Simulation summary

When rutile VO2 (P42/mnm) (-1.2% uniaxial strain along [110]) is calculated with PBEsol, the N(E) within ~0.2 eV of E_F is 0.496 states/eV per atom, the near-E_F spin polarization is 86.03 %, the maximum atom-resolved spin moment is 1.030 μ_B, the E_strained − E_unstrained is 2.233 meV/atom and the uniaxial stress σ (positive in tension) is -5.876 GPa.
We ran HSE06 on Na3NiO2 (P42/mnm) (spins ferromagnetic) (remark: doubtful) and found that its calculated bandgap is 2.8 eV.
When K2TeBrCl5 (I4mm) (+2.4% uniaxial strain along [100], other dimensions held) is calculated with evGW0@r²SCAN, the calculated bandgap is 4.2 eV.
We ran OFR2 on VCu2 (Immm) (remark: doubtful: it includes the strain energy of another functional's geometry) and found that its formation energy per atom is 0.1 eV per atom.
When CuBSSe (Cc) (at 4 GPa) is calculated with HSE06, the distance from Se to its farthest first-shell neighbor is 2.059 angstrom and the ΔV/V_0 is -3.464 %.
We ran PBEsol on MnNbRh2 (P4/mmm) and found that its cell volume per atom is 14 Å³/atom.
We ran r²SCAN50 on Cs2InCrBr6 (Fm-3m) (remark: not the ground state) and found that its cell volume per atom is 35 Å³/atom.
When Co2Cu3In5 (P3m1) is calculated with PBEsol+DMFT, the highest long-lived on-site d-electron moment in the paramagnetic (PM) phase is 0.890 μ_B, the largest instantaneous d-shell magnetic moment is 1.632 μ_B and the quasiparticle mass enhancement 1/Z is 2.404.
When Lu3CuO6 (P-1) (-3% uniaxial strain along [010]) is calculated with r²SCAN, the electron effective mass is 1.63 m₀.
When FePt2Rh (I-4m2) is calculated with LDA, the calculated bandgap is 0.0 eV.
When Zr6MnSn2 (P-62m) (at 4 GPa) is calculated with PBEsol+DMFT, the calculated bandgap is 0.0 eV.
We ran AM05 on rhombohedral CoLa2MnO6 and found that its net magnetic moment μ is 0.6 μB/atom. When CoLa2MnO6 (P21/c) is measured, the saturation moment per atom is 0.568 μB (powder, 5 K, vibrating-sample magnetometry at 5 T).
We ran EAM (force field) on Co3PdNi4 (Pmm2) (remark: without LO-TO splitting) and found that its highest optical phonon frequency at Γ is 303 cm⁻¹.
When Ag2CuSbTe4 (I-4) is calculated with r²SCAN, the N(E) within ~0.2 eV of E_F is 0.161 states/eV per atom.
When CdZn4S2Se3 (R3m) is calculated with M05, the calculated min. direct gap is 3.319 eV.
We ran PBEsol on Mg3SeTe2 (P-3m1) and found that its formation energy per atom is -0.9 eV per atom.